Computed values

1. MoMnRuIr5 [Amm2, No. 38]: r²SCAN largest local moment 3.41 μ_B, saturation magnetisation μ_0M_s 0.00 T, absolute value of the spin polarization at EF 0.00 %, energy by which FM order is favored over the best competing order -102 meV per magnetic atom
2. Mn2Co3Si [Cmmm, No. 65]: r²SCAN largest local moment 3.30 μ_B, saturation magnetisation μ_0M_s 1.59 T, absolute value of the spin polarization at EF 71 %, energy by which FM order is favored over the best competing order 41 meV per magnetic atom
3. Ba3LaMo3O12 [P-1]: r2SCAN+U largest local moment 1.59 μ_B, energy by which FM order is favored over the best competing order -34 meV per magnetic atom
4. Rh2WO7 [P21, No. 4]: r2SCAN+rVV10 (remark: the magnetic order is undecided) largest local moment 0.38 μ_B, saturation magnetisation μ_0M_s 0.18 T, absolute value of the spin polarization at EF 12 %, energy by which FM order is favored over the best competing order 0.0 meV per magnetic atom
5. ReCoCu2AuGe [P4/nmm, No. 129]: r²SCAN (remark: the magnetic order is undecided) largest local moment 1.16 μ_B, saturation magnetisation μ_0M_s 0.14 T, absolute value of the spin polarization at EF 0.00 %, energy by which FM order is favored over the best competing order 1 meV per magnetic atom
6. Mn2Ni2GeSb [I-42d, No. 122]: r²SCAN largest local moment 3.69 μ_B, saturation magnetisation μ_0M_s 0.92 T, absolute value of the spin polarization at EF 34 %, energy by which FM order is favored over the best competing order 163 meV per magnetic atom
7. Sc4MgFe2Ni [I4/mmm, No. 139]: r²SCAN largest local moment 2.58 μ_B, saturation magnetisation μ_0M_s 0.20 T, absolute value of the spin polarization at EF 12 %, energy by which FM order is favored over the best competing order 25 meV per magnetic atom
8. ZrCo2Ag [P-1]: r²SCAN (remark: the magnetic order is undecided) largest local moment 1.68 μ_B, saturation magnetisation μ_0M_s 0.00 T, absolute value of the spin polarization at EF 0.00 %, energy by which FM order is favored over the best competing order -3 meV per magnetic atom
9. AlOsO4 [C2/m, No. 12]: r²SCAN largest local moment 0.84 μ_B, saturation magnetisation μ_0M_s 0.00 T, energy by which FM order is favored over the best competing order -98.6 meV per magnetic atom
10. TaMn [I41/amd, No. 141]: r²SCAN largest local moment 2.70 μ_B, saturation magnetisation μ_0M_s 0.00 T, absolute value of the spin polarization at EF 0.00 %, energy by which FM order is favored over the best competing order -59 meV per magnetic atom
11. La2FeNi9 [Immm, No. 71]: r²SCAN largest local moment 2.99 μ_B, saturation magnetisation μ_0M_s 0.40 T, absolute value of the spin polarization at EF 50 %, energy by which FM order is favored over the best competing order 127 meV per magnetic atom
12. Fe2O3 [C2/m, No. 12]: r2SCAN+U largest local moment 4.06 μ_B, saturation magnetisation μ_0M_s 0.00 T, energy by which FM order is favored over the best competing order -214 meV per magnetic atom; vs measured: Fe2O3 (R-3c): ordered moment = 4.6 μB (for Fe); Fe2O3 (cubic spinel, Fd-3m): saturation magnetisation = 0.503 T (approximate, acicular particles)